DFT results

Within r²SCAN, Bi₆SbO₁₂ [R-3] is found to have a ρ_calc of 8.98 g/cm³, an E_hull (compound itself excluded from the hull) of 56 meV/atom, an atomization energy per atom of 3.93 eV per atom and a D(EF) of 0.49 per eV per atom.

Within HSE, ScCu₃O₆ [Cmmm] is found to have a formation energy from the elements of -1.13 eV per atom.

Within r²SCAN, Ni₄CoRa₂Ge₄ [C2/m] (remark: the magnetic order is undecided) is found to have a magnetic moment per atom of 0.15 μ_B/atom.

Within PBEsol+DMFT at 600 K, paramagnetic, Mn₅NdSr₄O₁₅ [C2/m] (remark: 4f moments left out; 4f levels left out) is found to have a largest equal-time local moment along one axis in DMFT of 3.38 μ_B, a maximum persistent local moment μ_loc (one Cartesian component, paramagnetic DMFT) of 3.18 μ_B and a paramagnetic DMFT band gap of 0.0 eV.

NiTh₂C₂ [I4/mmm] was studied in r²SCAN, where its volume per atom equals 17.5 A^3/atom.

Within r2SCAN+rVV10, SnMnTl₂Te₄ [I-42m] is found to have a magnetic moment per atom of 0.00 μ_B/atom.

Within r²SCAN, Ga₆Ca [P4/mmm] is found to have a formation energy from the elements of -0.29 eV per atom.

Sn₂Fe(101) [I4/mcm] was studied in r²SCAN, where its E_surf equals 0.75 J/m2.

Within optB86b-vdW, Ga₂Mg₂Te₅ [P-3m1] is found to have a volume per atom of 30.0 A^3/atom.

Within r²SCAN, RuB₄(100) [Pmmn] is found to have an E_surf of 2.14 J/m2.

ThCr2Si2-type Ni₂KSe₂ (double counting: fixed, kelvin: 600) was studied in r2SCAN+DMFT at 600 K with a fixed double counting, where its proportion of states on the magnetic ions at the poorer edge of the DMFT band gap, defined as 0 if the gap is absent or set by a broad band equals 0.00 %.

Within r2SCAN+rVV10, PtTe2 [P-3m1] is found to have a volume per atom of 25.0 A^3/atom. Experiment gives it a volume of 24.43 Å³/atom (diffraction).